Simulation summary

Formula & Space group & System & measured & Functional & Remark & Result \\
\hline
MgGe2O5 & Cmcm & - & - & HSE06 hybrid DFT & - & average volume per atom 10.5 Å3/atom \\
Al4 Mo1 Ni5 & #123 & +1.5% biaxial strain in the (001) plane & - & HSE06 hybrid DFT & - & calculated Eg 0.00 eV \\
PbCdS2 & P3m1 & at 2 GPa & - & DFT (PBEsol) & doubtful & hole eff. mass (directional harmonic avg.) 0.620 mₑ \\
Ga1 Mg2 N1 & #166 & - & - & HSE06 hybrid DFT & - & softest optical mode frequency at q = 0 (negative if unstable) 46.52 cm^-1 \\
Cd3 Hg3 Se5 Te1 & #12 & - & - & DFT (PBEsol) & - & average volume per atom 23.5 Å3/atom \\
Ir5Pd & Pm & at 4 GPa & - & vdW-DF-cx & - & electronic DOS in a window of about ±0.2 eV centered on the Fermi energy 1.283 states/eV per atom \\
Ag3 Cu3 Ga2 & #47 & - & - & HSE06 hybrid DFT & - & formation energy per atom -0.01 eV atom⁻¹ \\
S4 Sc2 Sr1 & #97 & - & S4 Sc2 Sr1 (Pnma): volume 21.44 Å³/atom (diffraction) & DFT (PBEsol) & - & average volume per atom 25.0 Å3/atom \\
Ni2CoAl4 & R-3m & - & - & SOGGA & - & electronic DOS in a window of about ±0.2 eV centered on the Fermi energy 0.761 states/eV per atom \\
Fe5CoPd2Ni2 & P4/mmm & -1% biaxial strain in the (001) plane & - & PET-OMat-S (machine-learned potential) & - & average volume per atom 12.1 Å3/atom \\
Sc2NbSbO8 & Cmmm & - & - & DD-r2SCANH & - & calculated Eg 3.59 eV \\
Ba4 Pt1 & #221 & - & - & r2SCAN+rVV10 & - & average volume per atom 50.5 Å3/atom \\
La1 O6 Pb2 Ta1 & #148 & - & - & mBJ & doubtful & hole eff. mass (directional harmonic avg.) 1.024 mₑ \\
Cd1 Pb4 S2 Se3 & #166 & on the lattice of Pb4MgS2Se3 & - & r2SCAN+SOC & doubtful & average electron effective mass 0.11 mₑ \\
C8H12N4 & #2 & - & - & HSE06+D3(BJ) & without LO-TO splitting & highest-frequency Γ mode without LO–TO splitting 3177 cm^-1 \\
Br1 F2 K1 & #166 & - & - & r2SCAN meta-GGA & - & average volume per atom 23.8 Å3/atom \\
TiNbNi2Zn2 & P-3m1 & - & - & DFT (PBEsol) & - & electronic DOS in a window of about ±0.2 eV centered on the Fermi energy 0.458 states/eV per atom \\
B2 Cd1 O4 & #87 & -3.6% uniaxial strain along [001] & - & r2SCAN meta-GGA & - & average electron effective mass 0.59 mₑ \\
C8H6N2S6 & #14 & at 1 GPa & C8H6N2S6 (P21/c) at ambient pressure: volume 13.60 Å³/atom (150 K, diffraction) & HSE06+D3 & - & average volume per atom 13.0 Å3/atom \\
Cu5 Ni3 & #65 & - & - & SevenNet-0 (machine-learned potential) & - & softest optical mode frequency at q = 0 (negative if unstable) 87.68 cm^-1 \\
Ba1 Pt1 S6 Te1 & #162 & - & - & PET-OMat-S (machine-learned potential) & - & average volume per atom 27.4 Å3/atom \\
Cd1 Ge1 Li2 Se2 Te2 & #5 & - & - & DFT (PBEsol) & - & average volume per atom 27.5 Å3/atom \\
As1 Ga6 P5 & #146 & - & - & DFT (PBEsol) & - & average electron effective mass 0.17 mₑ \\
Al9 Cu4 Rh2 & #164 & - & - & DFT (PBEsol) & - & average volume per atom 14.8 Å3/atom \\
C7H4Cl2O & P21 & +3% biaxial strain in the (001) plane & - & r2SCAN+D4 & - & hole eff. mass (directional harmonic avg.) 3.469 mₑ \\
Cr1 F6 Hf1 & #139 & at 6 GPa & - & r2SCAN meta-GGA & - & total magnetic moment per atom 0.50 μ_B/atom \\
C7H12Cl6N6O6 & #5 & at 1 GPa & - & PBEsol+D3(BJ) & - & calculated minimum vertical band gap 3.954 eV \\
Ba2 Ga1 Ni4 Zn3 & #115 & - & - & SevenNet-0 (machine-learned potential) & - & average volume per atom 19.3 Å3/atom \\
C2 Pb1 Se1 Ti4 & #187 & on the lattice of Zr4PbC2Se & - & TM & - & calculated Eg 0.00 eV \\
C1 Cl1 N1 & #44 & - & - & HSE06+D3 & - & calculated minimum vertical band gap 7.293 eV; hole eff. mass (directional harmonic avg.) 1.659 mₑ \\
orthorhombic PbO & - & +0.8% uniaxial strain along [001] & - & rev-vdW-DF2 & - & strain energy 0.298 meV/atom; uniaxial stress (+ tensile, − compressive) 0.600 GPa \\
O3 Pb1 Sn1 & #62 & at 6 GPa & - & PET-OMAD-S (machine-learned potential) & - & enthalpy with the Fd-3m phase taken as zero -148.3 meV/atom \\